{"compound": "Na2Te", "space_group": "Fm-3m", "method": "GGA-PBEsol", "a [Å]": 7.237, "density [g cm⁻³]": 3.042, "mean distance to the closest neighbouring atom [Å]": 3.134, "shortest interatomic distance d_min [Å]": 3.134, "lab value": "a = 7.329 Å (antifluorite), density 2.9 g/cm³"}
{"compound": "HfSSe", "space_group": "R3m", "method": "GGA-PBE", "a [Å]": 7.500, "c lattice constant [Å]": 18.29}
{"compound": "SnS2", "space_group": "Fd-3m", "method": "r²SCAN", "a [Å]": 10.43, "density [g cm⁻³]": 4.279, "mean distance to the closest neighbouring atom [Å]": 2.577, "shortest interatomic distance d_min [Å]": 2.577, "lab value": "SnS2 (α): density 4.5 g/cm³"}
{"compound": "MgCd3Zn2O6", "space_group": "P3m1", "method": "r²SCAN", "a [Å]": 3.397, "c lattice constant [Å]": 16.89}
{"compound": "CoNiSi4", "space_group": "R-3m", "method": "GGA-PBEsol", "a [Å]": 3.769, "c lattice constant [Å]": 18.51, "density [g cm⁻³]": 5.032, "mean distance to the closest neighbouring atom [Å]": 2.291, "shortest interatomic distance d_min [Å]": 2.276}
{"compound": "InAlSbBi", "space_group": "R3m", "method": "GGA-PBE", "a [Å]": 4.624, "c lattice constant [Å]": 22.61, "density [g cm⁻³]": 5.623, "mean distance to the closest neighbouring atom [Å]": 2.765, "shortest interatomic distance d_min [Å]": 2.697}
{"compound": "RuS2", "space_group": "Pnnm", "method": "GGA-PBEsol", "a [Å]": 4.507, "unit-cell parameter b [Å]": 5.600, "c lattice constant [Å]": 3.561, "density [g cm⁻³]": 6.103, "mean distance to the closest neighbouring atom [Å]": 2.266, "shortest interatomic distance d_min [Å]": 2.241, "lab value": "RuS2 (pyrite, Pa-3): density 6.248 g/cm³ (298 K, X-ray diffraction)"}
{"compound": "SnGeSe2", "system": "isolated sheet", "method": "GGA-PBEsol", "a [Å]": 4.069, "unit-cell parameter b [Å]": 4.241, "mean distance to the closest neighbouring atom [Å]": 2.602, "thickness between the outermost atoms [Å]": 2.677, "average distance from Se to its 3 nearest neighbors [Å]": 2.708}
{"compound": "MoN", "space_group": "P6_3/mmc", "system": "molybdenum-site tungsten (site 2 of 2), 1 of 16 replaced", "method": "GGA-PBE", "a [Å]": 2.861, "c lattice constant [Å]": 11.42, "average bond length at the dopant site (6 nearest neighbors) [Å]": 2.205, "relative variation of the volume per atom [%]": 0.105}
{"compound": "CrB4", "space_group": "Immm", "method": "GGA-PBEsol", "a [Å]": 2.829, "unit-cell parameter b [Å]": 4.709, "c lattice constant [Å]": 5.464, "density [g cm⁻³]": 4.344, "mean distance to the closest neighbouring atom [Å]": 1.796, "shortest interatomic distance d_min [Å]": 1.723, "lab value": "a = 2.866, b = 4.744, c = 5.477 Å (diffraction, on the paper's own axes); CrB4 (orthorhombic, Pnnm): density 4.25 g/cm³"}
{"compound": "TiO2", "space_group": "I4/mmm", "system": "Cl substituting for O (2-fold site), 6.25% Cl", "method": "LDA", "a [Å]": 8.735, "c lattice constant [Å]": 3.766, "average bond length at the dopant site (2 nearest neighbors) [Å]": 2.236, "relative variation of the volume per atom [%]": 3.875}
{"compound": "Cs2TeI6", "space_group": "Fm-3m", "method": "GGA-PBEsol", "a [Å]": 11.61, "density [g cm⁻³]": 4.903, "mean distance to the closest neighbouring atom [Å]": 3.193, "shortest interatomic distance d_min [Å]": 2.933, "lab value": "a = 11.691 Å (single crystal, 293 K, single-crystal X-ray diffraction), density 4.7 g/cm³ (cubic)"}